Computed values

indium cobalt nickel carbide In2Co3Ni3C2 in #115; PET-OMat-S (machine-learned potential); shear modulus (VRH average): 65.55 GPa; E_Hill: 177.0 GPa; elastic stiffness coefficient c11: 322.4 GPa; elastic stiffness coefficient c12: 137.1 GPa; elastic stiffness coefficient c13: 133.4 GPa; elastic stiffness coefficient c33: 322.8 GPa
copper gallium scandium oxide Cu2GaScO4 in #164; MACE-MPA-0 (machine-learned potential); shear modulus (VRH average): 45.52 GPa; E_Hill: 122.3 GPa; elastic stiffness coefficient c11: 184.9 GPa; elastic stiffness coefficient c12: 76.51 GPa; elastic stiffness coefficient c13: 89.39 GPa; elastic stiffness coefficient c33: 347.1 GPa
titanium germanide TiGe in #216, on the lattice of SnGe; MACE-MPA-0 (machine-learned potential); shear modulus (VRH average): 1.92 GPa; E_Hill: 5.65 GPa; elastic stiffness coefficient c11: 37.44 GPa; elastic stiffness coefficient c12: 26.99 GPa; elastic stiffness coefficient c44: 0.83 GPa
niobium digermanide in #139, started as MoSi2 type; PET-OMAD-S (machine-learned potential); shear modulus (VRH average): 94.70 GPa; E_Hill: 231.3 GPa; relative total energy (Fddd phase taken as zero): 81.72 meV per atom; Poisson's ratio ν_H in the Hill approximation: 0.221; longitudinal wave velocity of the polycrystalline aggregate: 5.660 km/s; polycrystalline shear wave velocity: 3.386 km/s
SnSi4C5 in #156; PET-MAD-S 1.6 (machine-learned potential); shear modulus (VRH average): 148.8 GPa; E_Hill: 356.0 GPa; elastic stiffness coefficient c11: 417.3 GPa; elastic stiffness coefficient c12: 102.5 GPa; elastic stiffness coefficient c13: 59.19 GPa; elastic stiffness coefficient c33: 484.1 GPa
potassium lanthanum tin oxide KLaSn2O6 in #123; DFT-PBEsol; shear modulus (VRH average): 87.93 GPa; E_Hill: 222.3 GPa; Poisson's ratio ν_H in the Hill approximation: 0.264; longitudinal wave velocity of the polycrystalline aggregate: 6.572 km/s; polycrystalline shear wave velocity: 3.720 km/s
rhombohedral antimony, started as R-3m; DFT (LDA); shear modulus (VRH average): 31.42 GPa; E_Hill: 77.34 GPa; elastic stiffness coefficient c11: 108.0 GPa; elastic stiffness coefficient c12: 29.40 GPa; elastic stiffness coefficient c13: 29.57 GPa; elastic stiffness coefficient c33: 56.90 GPa [measured: shear modulus 19.6 GPa (A7), Young's modulus 77.9 GPa (298 K), C11 99.4 GPa (single crystal, 298 K), C12 30.9 GPa (295 K, quoted from Pace et al.), C13 26.4 GPa (single crystal, ultrasonic pulse echo), C33 44.8 GPa (trigonal, single crystal, 298 K)]
Mg4VN4 in P-43m; PET-OMat-S (machine-learned potential); shear modulus (VRH average): 75.59 GPa; E_Hill: 189.0 GPa; elastic stiffness coefficient c11: 238.6 GPa; elastic stiffness coefficient c12: 70.01 GPa; elastic stiffness coefficient c44: 70.28 GPa; Poisson's ratio ν_H in the Hill approximation: 0.250
Ta3Si5C8 in #81; PET-OMAD-S (machine-learned potential); shear modulus (VRH average): 83.79 GPa; E_Hill: 220.5 GPa; elastic stiffness coefficient c11: 292.4 GPa; elastic stiffness coefficient c12: 154.7 GPa; elastic stiffness coefficient c13: 153.9 GPa; elastic stiffness coefficient c33: 288.6 GPa
cobalt cadmium zinc oxide CoCdZn4O6 in #146; CHGNet 0.3.0 (machine-learned potential); shear modulus (VRH average): 25.96 GPa; E_Hill: 72.02 GPa; elastic stiffness coefficient c11: 147.6 GPa; elastic stiffness coefficient c12: 97.65 GPa; elastic stiffness coefficient c13: 83.49 GPa; elastic stiffness coefficient c33: 136.6 GPa
nickel(II) bromide in #166; rev-vdW-DF2; shear modulus (VRH average): 14.62 GPa; E_Hill: 37.18 GPa; elastic stiffness coefficient c11: 84.36 GPa; elastic stiffness coefficient c12: 24.65 GPa; elastic stiffness coefficient c13: 9.56 GPa; elastic stiffness coefficient c33: 28.27 GPa
Al3AsSb2 in I-4m2; PET-OMat-S (machine-learned potential); shear modulus (VRH average): 31.34 GPa; E_Hill: 78.71 GPa; elastic stiffness coefficient c11: 101.2 GPa; elastic stiffness coefficient c12: 21.14 GPa; elastic stiffness coefficient c13: 39.05 GPa; elastic stiffness coefficient c33: 82.22 GPa
NbWCo4 in F-43m; SevenNet-0 (machine-learned potential); shear modulus (VRH average): 62.01 GPa; E_Hill: 170.9 GPa; elastic stiffness coefficient c11: 295.0 GPa; elastic stiffness coefficient c12: 203.2 GPa; elastic stiffness coefficient c44: 75.86 GPa; Poisson's ratio ν_H in the Hill approximation: 0.378
titanium zirconium silicide Ti3ZrSi4 in #47; PET-OMAD-S (machine-learned potential); shear modulus (VRH average): 41.19 GPa; E_Hill: 111.5 GPa
WSiC2 in P63mc; MACE-MPA-0 (machine-learned potential); shear modulus (VRH average): 99.14 GPa; E_Hill: 253.5 GPa; elastic stiffness coefficient c11: 331.2 GPa; elastic stiffness coefficient c12: 92.55 GPa; elastic stiffness coefficient c13: 128.6 GPa; elastic stiffness coefficient c33: 362.6 GPa
Hf3Co3Ge2Si in #174; SevenNet-0 (machine-learned potential); shear modulus (VRH average): 47.64 GPa; E_Hill: 130.3 GPa; elastic stiffness coefficient c11: 213.5 GPa; elastic stiffness coefficient c12: 126.5 GPa; elastic stiffness coefficient c13: 146.6 GPa; elastic stiffness coefficient c33: 210.5 GPa
In2GaP3 in P3m1; DFT-PBEsol; shear modulus (VRH average): 36.61 GPa; E_Hill: 93.65 GPa; elastic stiffness coefficient c11: 124.0 GPa; elastic stiffness coefficient c12: 44.86 GPa; elastic stiffness coefficient c13: 39.32 GPa
Cd3SeTe2 in #119; PBEsol+D3; shear modulus (VRH average): 13.88 GPa; E_Hill: 38.10 GPa; elastic stiffness coefficient c11: 73.95 GPa; elastic stiffness coefficient c12: 33.05 GPa; elastic stiffness coefficient c13: 44.25 GPa
scandium indium nitride ScIn7N8 in #12; GFN1-xTB (tight binding); shear modulus (VRH average): 128.7 GPa; E_Hill: 240.6 GPa; Poisson's ratio ν_H in the Hill approximation: -0.065; longitudinal wave velocity of the polycrystalline aggregate: 5.290 km/s; polycrystalline shear wave velocity: 3.854 km/s; Debye temperature from elastic wave velocities: 548.5 K
indium aluminum phosphide In2AlP3 in #119, on the lattice of In2AlAs3; MACE-MPA-0 (machine-learned potential); shear modulus (VRH average): 31.08 GPa; E_Hill: 76.10 GPa; elastic stiffness coefficient c11: 94.24 GPa; elastic stiffness coefficient c12: 12.33 GPa; elastic stiffness coefficient c13: 31.73 GPa; elastic stiffness coefficient c33: 73.88 GPa
antiperovskite Sr3PbO; DFT (LDA); shear modulus (VRH average): 39.87 GPa; E_Hill: 95.17 GPa; elastic stiffness coefficient c11: 101.2 GPa; elastic stiffness coefficient c12: 27.01 GPa; elastic stiffness coefficient c44: 41.82 GPa; Poisson's ratio ν_H in the Hill approximation: 0.194
titanium aluminum nitride TiAl3N4 in #215; SevenNet-l3i5 (machine-learned potential); shear modulus (VRH average): 71.37 GPa; E_Hill: 185.3 GPa; elastic stiffness coefficient c11: 210.0 GPa; elastic stiffness coefficient c12: 124.8 GPa; elastic stiffness coefficient c44: 100.8 GPa; Poisson's ratio ν_H in the Hill approximation: 0.298
silver copper bromide Ag2CuBr3 in #164; PBE+D3(BJ) (remark: doubtful: the cell is unstable against strain in DFT); shear modulus (VRH average): 7.33 GPa; E_Hill: 20.96 GPa; elastic stiffness coefficient c11: 58.83 GPa; elastic stiffness coefficient c12: 41.97 GPa; elastic stiffness coefficient c13: 47.08 GPa; elastic stiffness coefficient c33: 63.35 GPa
Nb2SiN in #123; PET-OMAD-S (machine-learned potential); shear modulus (VRH average): 82.41 GPa; E_Hill: 217.2 GPa; elastic stiffness coefficient c11: 309.4 GPa; elastic stiffness coefficient c12: 206.9 GPa; elastic stiffness coefficient c13: 90.60 GPa; elastic stiffness coefficient c33: 394.0 GPa
Ta2VCN2 in #156; SevenNet-l3i5 (machine-learned potential); shear modulus (VRH average): 137.3 GPa; E_Hill: 358.8 GPa; elastic stiffness coefficient c11: 474.9 GPa; elastic stiffness coefficient c12: 233.0 GPa; elastic stiffness coefficient c13: 157.4 GPa; elastic stiffness coefficient c33: 761.3 GPa
titanium ruthenium nickel silicide Ti2RuNiSi2 in #11; PET-OMat-S (machine-learned potential); shear modulus (VRH average): 76.40 GPa; E_Hill: 200.1 GPa
Fe3CoPt3 intermetallic in #8; PET-OMat-S (machine-learned potential); shear modulus (VRH average): 60.79 GPa; E_Hill: 160.9 GPa; Poisson's ratio ν_H in the Hill approximation: 0.324; longitudinal wave velocity of the polycrystalline aggregate: 4.051 km/s; polycrystalline shear wave velocity: 2.069 km/s; Debye temperature from elastic wave velocities: 289.4 K
vanadium tantalum molybdenum carbide VTaMoC3 in #156; SevenNet-l3i5 (machine-learned potential); shear modulus (VRH average): 112.0 GPa; E_Hill: 299.6 GPa; elastic stiffness coefficient c11: 452.8 GPa; elastic stiffness coefficient c12: 235.3 GPa; elastic stiffness coefficient c13: 244.4 GPa; elastic stiffness coefficient c33: 407.1 GPa
sodium tantalum niobium oxide Na2TaNbO6 in #123; RPBE; shear modulus (VRH average): 106.1 GPa; E_Hill: 266.6 GPa; elastic stiffness coefficient c11: 410.0 GPa; elastic stiffness coefficient c12: 68.87 GPa; elastic stiffness coefficient c13: 68.73 GPa
Fe2Co2PdNi intermetallic in #123; MACE-MPA-0 (machine-learned potential); shear modulus (VRH average): 54.09 GPa; E_Hill: 146.5 GPa; elastic stiffness coefficient c11: 185.4 GPa; elastic stiffness coefficient c12: 166.8 GPa; elastic stiffness coefficient c13: 150.2 GPa; elastic stiffness coefficient c33: 202.1 GPa
yttrium lanthanum aluminum oxide YLaAl2O6 in #14; SevenNet-l3i5 (machine-learned potential); shear modulus (VRH average): 50.86 GPa; E_Hill: 131.3 GPa; Poisson's ratio ν_H in the Hill approximation: 0.290; longitudinal wave velocity of the polycrystalline aggregate: 6.080 km/s; polycrystalline shear wave velocity: 3.305 km/s; Debye temperature from elastic wave velocities: 461.3 K
strontium lead fluoride Sr3PbF8 in #221; SevenNet-0 (machine-learned potential); shear modulus (VRH average): 28.41 GPa; E_Hill: 74.10 GPa; elastic stiffness coefficient c11: 107.9 GPa; elastic stiffness coefficient c12: 40.64 GPa; elastic stiffness coefficient c44: 25.38 GPa; Poisson's ratio ν_H in the Hill approximation: 0.304